Simulation summary

Calculations on C₆H₄F₈N₂O₆ in P1̄ with HISS yield a computed band gap of 7.33 eV.
With HSE06, we obtain for CaMn₂P₂ in I4/mmm (biaxial ε_∥ = -1%, (001) plane) a computed band gap of 0.00 eV.
With r2SCAN+D3(BJ)-ATM, we obtain for C₆H₆In₂F₂O₄ in P1̄ a computed band gap of 3.57 eV.
With mBEEF, we obtain for TiVSi in P4/nmm a computed band gap of 0.00 eV.
With HSE06, we obtain for TaNb₆WC₄ in P3m1 (under 8 GPa pressure) a computed band gap of 0.00 eV.
With LDA+U, we obtain for NdScSb in I4/mmm a computed band gap of 0.00 eV.
With LDA, we obtain for Ba₂InP₂ in Cmc2₁ (biaxial ε_∥ = +1.5%, (001) plane) a computed band gap of 0.00 eV.
Calculations on HfPd in P4/nmm (biaxial ε_∥ = -3%, (110) plane) with HSE06 yield a computed band gap of 0.00 eV.
Calculations on CsCl-type CsBr in Pm-3m with TPSS yield a computed band gap of 4.63 eV. In the lab, CsBr (Pm-3m) shows a band gap of 7.3 eV.
With HSE06, we obtain for La₂Ni₃ZnSb₄ in P4̄m2 ([110] axis strained uniaxially by +0.5%) a computed band gap of 0.00 eV.
Calculations on W₂Mo₂S₅Te₃ in P3m1 with r2SCAN+D3(BJ) (remark: doubtful: the gap is so narrow that the bands may be crossed or inverted) yield a computed band gap of 0.04 eV.
With GW (G0W0 from HSE06), we obtain for A-type Y2O3 in P-3m1 a computed band gap of 6.48 eV. Measurements on Y2O3 (Ia-3) find a band gap of 5.5 eV.
With HSE06, we obtain for BaCa₃O₄ in Cmmm (under 6 GPa pressure) a computed band gap of 4.24 eV.
Calculations on ZrMnZn3Hg in R3m (+2.4% uniaxial strain along [0001], other dimensions held) with HSE06 yield a computed band gap of 0.00 eV.
With HSE06, we obtain for Ru₅Co₂Ni₅ in C2/m a computed band gap of 0.00 eV.
Calculations on Ag₂MgSiO₄ in I4̄ with HSE06 yield a computed band gap of 2.36 eV.